When rock-salt SrTe [Fm-3m] (-1.5% biaxial strain in the (001) plane) is calculated with HSE06@PBE, the calculated minimum direct band gap is 3.139 eV. In experiments on unstrained SrTe (Fm-3m), the smallest direct gap is 3.6 eV (optical spectroscopy). When wurtzite BN (under biaxial strain of -1.5% in the (0001) plane) is calculated with GW (G0W0@PBEsol), the calculated minimum direct band gap is 10.25 eV. In experiments on BN (hexagonal (h-BN), P63/mmc), the smallest direct gap is 6.45 eV (film, doped, 300 K, photocurrent excitation spectroscopy). When MgCdZn2Te4 [P3m1] is calculated with GGA-PBE, the calculated minimum direct band gap is 0.821 eV. When HfGeSiO₆ [No. 3] is calculated with HSE, the calculated minimum direct band gap is 6.069 eV.